## TiHfCN [P4/mmm]
revPBE results
density of states within about 0.2 eV of the Fermi level: 0.293 states/eV per atom
mean Fermi velocity: 6.702 10⁵ m/s

## CaH2O2, 2D sheet, biaxial in-plane strain ε = -3%
PET-OMat-S (machine-learned potential) results
energy relative to the unstrained cell: 8.218 meV/atom
mean in-plane stress, positive in tension: -1.991 N/m

## Ni6GeSi [P4/mmm], +2% uniaxial strain along [001]
PET-OMat-S (machine-learned potential) results
energy relative to the unstrained cell: 2.639 meV/atom
uniaxial stress, positive in tension: 3.849 GPa

## CdZnPt2F12 [P-1]
DFT (PBE) results
volume: 14 Å³ per atom

## chalcopyrite-type ZnSnSb2, under 4 GPa
DFT (r2SCAN) results
calculated smallest direct gap: 0.546 eV
measured: ZnSnSb2 (I-42d) at ambient pressure: band gap = 0.4 eV

## Ge4P2BrCl, 2D sheet, uniaxial strain of +1.5% in the sheet plane, transverse to the shortest primitive vector
DFT (PBEsol) results
energy relative to the unstrained cell: 0.405 meV/atom
uniaxial stress, positive in tension: 0.564 N/m

## Ru2PdIrSi2 [P-6m2]
SCAN results
density of states within about 0.2 eV of the Fermi level: 0.772 states/eV per atom

## AgCuI2 [P3m1]
SevenNet-l3i5+D3(BJ) (machine-learned potential) results
lowest optical phonon at the zone centre (negative if imaginary): 22.13 cm⁻¹

## Zn5S3SeTe [Imm2]
MACE-MPA-0 (machine-learned potential) results
energy of formation: -0.7 eV per atom

## orthorhombic SrZrO3 [Pnma]
HSE06@PBE results
calculated smallest direct gap: 5.687 eV

## Ge3Si3N8 [R3], +2.25% biaxial strain in the (0001) plane
DFT (PBE) results
volume: 11 Å³ per atom

## CdZnSSe [P3m1]
PET-MAD-S 1.6 (machine-learned potential) results
bulk modulus: 60 GPa

## Mg2HgIn2Si [Pm]
MACE-MPA-0 (machine-learned potential) results
lowest optical phonon at the zone centre (negative if imaginary): 15.91 cm⁻¹

## Bi2Sb4Se6Te3, sheet, -2.4% biaxial strain in its plane
GLLB-SC results
hole mass (harmonic mean over directions): 0.650 m_e

## Ga2AlSb3 [Imm2], +1% strain applied along the [100] axis
MACE-MPA-0 (machine-learned potential) results
energy relative to the unstrained cell: 0.638 meV/atom
uniaxial stress, positive in tension: 0.683 GPa

## Sb2S3, sheet, +2.25% biaxial strain in its plane
DFT (PBE) results
electron affinity: 4.4 eV